Crystal  Symmetry  Theory  Remark  Bulk modulus B0 [GPa]  lab value
ScHfCuZn  #99  PET-OMAD-S (machine-learned potential)  -  99  -
Bi2Se3  P21/m  PBEsol  -  26  Bi2Se3 (rhombohedral tetradymite, R-3m): bulk modulus 53 GPa (300 K, high-pressure powder XRD)
AuAsS2  #6  SevenNet-l3i5+D3(BJ) (machine-learned potential)  doubtful: it relaxed to a cell whose proportions differ from the given one's by over 8%  23  -
Hg8S3Se5  #160  PET-OMat-S+D3(BJ) (machine-learned potential)  -  50  -